Calculated properties

At the r²SCAN level, Ti3PdZn2 (P4mm) shows an average volume per atom of 15.4 Å^3/atom.
According to r2SCAN+rVV10, Rb2NbI4Br2 (C2/m) has an average volume per atom of 37.6 Å^3/atom.
At the r2SCAN+rVV10 level, Na2LiBr3 (C2/m) shows an average volume per atom of 23.8 Å^3/atom.
At the r²SCAN level, CuSbOSe (Pmc2_1) shows an average volume per atom of 18.6 Å^3/atom.
At the r2SCAN+U level, TmCuB5O10 (Ibam) shows an average volume per atom of 9.7 Å^3/atom. In the lab, TmCuB5O10 (Iba2) shows a volume of 9.78 Å³/atom (diffraction).
At the r2SCAN+rVV10 level, Tl4Zr6CCl18 (C2/m) shows an average volume per atom of 25.8 Å^3/atom.
According to r2SCAN+rVV10, BaCaAuBi (F-43m) has an average volume per atom of 31.3 Å^3/atom.
At the r2SCAN+rVV10 level, C10H9BrRu (P2_1/m) shows an average volume per atom of 10.1 Å^3/atom. When C10H9BrRu (P21/m) is measured, the volume is 10.49 Å³/atom (100 K, diffraction).
At the r²SCAN level, Ca3Ag2Zn9 (Immm) shows an average volume per atom of 18.5 Å^3/atom.
According to r²SCAN, NaV2AsO8 (C2/m) has an average volume per atom of 12.9 Å^3/atom.
At the r²SCAN level, HfZr3O (Pm-3m) shows an average volume per atom of 18.6 Å^3/atom.
At the r2SCAN+U level, Fe3(O2)4(PO4)2 (C2/m) shows an average volume per atom of 11.9 Å^3/atom.
At the r²SCAN level, Ba5Sn4 (C2/m) shows an average volume per atom of 41.2 Å^3/atom.
According to r²SCAN, Zr6NiC4 (Cmcm) has an average volume per atom of 14.8 Å^3/atom.
According to r²SCAN, Rb4Pa3NpO12 (Im-3m) has an average volume per atom of 16.7 Å^3/atom.
At the r²SCAN level, BaCdV2O7 (Pnma) shows an average volume per atom of 14.8 Å^3/atom.
At the r2SCAN+rVV10 level, C10H16Br3HgN (P-1) shows an average volume per atom of 11.4 Å^3/atom.
At the r²SCAN level, Zr2In (C2/m) shows an average volume per atom of 22.7 Å^3/atom.
At the r²SCAN level, CaYAg2 (P4/mmm) shows an average volume per atom of 24.1 Å^3/atom.
At the r2SCAN+rVV10 level, C26H12N4S2 (P-1) shows an average volume per atom of 10.8 Å^3/atom. Measurements on C26H12N4S2 (P-1) find a volume of 11.65 Å³/atom (279 K, diffraction).
At the r2SCAN+rVV10 level, AuGeSb (C2) shows an average volume per atom of 24.3 Å^3/atom.
At the r2SCAN+rVV10 level, C10H17IO5 (P2_1) shows an average volume per atom of 9.2 Å^3/atom.
At the r²SCAN level, Cs2BaCd2O4 (C2/m) shows an average volume per atom of 22.6 Å^3/atom.
According to r²SCAN, Zr3CuZn2 (P4/mmm) has an average volume per atom of 18.0 Å^3/atom.